| Crystal | Symmetry | measured | Method | Heat of formation [eV per atom] |
|---|---|---|---|---|
| MnSnN₂ (manganese tin nitride) | Pna2₁ | - | r2SCAN+rVV10 | -0.23 |
| TiSe5 | Fmm2 | - | r2SCAN+D4 | -0.58 |
| LaPd₂PtB (lanthanum palladium platinum boride) | P4mm | - | r²SCAN | -0.81 |
| CaTiO3 | R3c | CaTiO3 (Pnma): formation enthalpy -1661 kJ/mol (298 K, Kubaschewski's thermochemical tables) | r²SCAN | -3.44 |
| Li₂O₂ (lithium oxide) | P6̄m2 | Li2O2 (P63/mmc): formation enthalpy -144.8 kcal/mol, or -1.57 eV/atom | r²SCAN | -1.50 |
| Li2Nb4O11 | R3c | - | HSE | -2.63 |
| Sr₉Pb₃Cu₆Sn₆Sb₂Se₃₂ | R3 | - | r²SCAN | -0.98 |
| Sc₂S₃ (scandium sulfide) | C2/m | Sc2S3 (Fddd): formation enthalpy -1171.5 kJ/mol (298 K) | HSE | -2.11 |
| ZrAsTe | P4/nmm | - | r2SCAN+D4 | -0.99 |
| LiScWMo₂O₈ | Cmc2₁ | - | HSE | -2.35 |
| SrLaNb₂O₃N₃ | P1 | - | HSE | -2.17 |
| Ti₆Si₂P | P6̄2m | - | r²SCAN | -0.90 |
| Pt2Cu | P63/mmc | - | r²SCAN | -0.12 |
| MgGe(BO₃)₂ | R3̄ | - | r²SCAN | -2.48 |
| FeNiB2 | I41md | - | r²SCAN | -0.25 |
| intermetallic SrPb₂ | P3̄m1 | - | optB86b-vdW | -0.39 |
| ScMg₃Si₄ (scandium magnesium silicide) | Pmm2 | - | r²SCAN | -0.23 |
| YSc₂Se₃ (yttrium scandium selenide) | P3̄m1 | - | GGA-PBEsol | -1.73 |
| normal spinel MgGa₂O₄ | - | - | r²SCAN | -2.37 |
| Ti₂Ta₂C₃Cl₂ | P3̄m1 | - | LDA | -1.21 |
| CuAl₂AsSe₂ | I4̄m2 | - | HSE | -0.73 |
| delta-Sb₂Te | - | - | r²SCAN | -0.07 |
| Ag₂PdO₃ (silver palladium oxide) | P6₃cm | - | r²SCAN | -0.32 |
| Sr3Mg2CdZn3Sb6 | P31m | - | r²SCAN | -0.71 |